Simulation summary

UB2 in P6/mmm by DFT-PBEsol → computed energy gap 0.00 eV; vs experiment: band gap = 0 eV (a metal, no gap)
tetragonal zirconium dihydride by DFT-r2SCAN → computed energy gap 0.00 eV
Cu2Zn2Ge3I12 in P-1 by r2SCAN+rVV10 → computed energy gap 1.87 eV
GeSe in R-3m by G0W0 with spin-orbit coupling → computed energy gap 1.03 eV; vs experiment: GeSe (Pnma): band gap = 1.0 eV (single crystal, optical absorption)
TlCu4Mg8Al3Se16 in P-4m2 by r2SCANh → computed energy gap 1.69 eV
Ba4P2S in I-42d by DFT-HSE06 → computed energy gap 1.90 eV
scheelite hafnium germanate by HSEsol → computed energy gap 6.28 eV
SrPr2Sc2O7 in P2_1 by DFT-HSE06 (remark: 4f levels left out) → computed energy gap 5.58 eV
Cs2Te2 in Cmce by r2SCAN+rVV10 → computed energy gap 1.44 eV
La3Ga5SnO14 in P321 by DFT-HSE06 → computed energy gap 5.20 eV; vs experiment: band gap = 4.6 eV (langasite family)
HfSiO4 in Cmcm by DFT-HSE06 → computed energy gap 4.93 eV; vs experiment: HfSiO4 (amorphous): band gap = 6.0 eV
Mg9In2N8 in C2 by DFT-HSE06 → computed energy gap 1.72 eV
Zn3BeSe4 in I-42m by DFT-HSE06 → computed energy gap 3.03 eV
In4Sb2S9 in P-3c1 by DFT-HSE06 → computed energy gap 1.46 eV
NiMn7O16 in P2/m by DFT-HSE06 → computed energy gap 1.49 eV
RbInO2 in Pbca by an optimally tuned hybrid with spin-orbit coupling → computed energy gap 4.25 eV
Al2WO6 in Pnma by DFT-r2SCAN → computed energy gap 3.09 eV
Lu2GaSi2 in P4/mbm by DFT-r2SCAN → computed energy gap 0.00 eV
Tl15Sr16AuBr32Cl16 in Cmm2 by DFT-HSE06 → computed energy gap 4.45 eV
BaSi(BO3)2 in R-3c by DD-r2SCANH with spin-orbit coupling → computed energy gap 8.65 eV
alpha-gallium oxide by evGW0 → computed energy gap 5.47 eV; vs experiment: band gap = 5.1 eV (α, corundum)
Lu2Sc4WN8 in P-4m2 by DFT-r2SCAN → computed energy gap 0.00 eV
LuSiO3 in P41212 by DFT-HSE06 → computed energy gap 5.61 eV
Li2ZrO3 in Cmmm by DFT-HSE06 → computed energy gap 5.12 eV; vs experiment: Li2ZrO3 (C2/c): smallest direct gap = 5.5 eV (powder, UV-vis diffuse reflectance)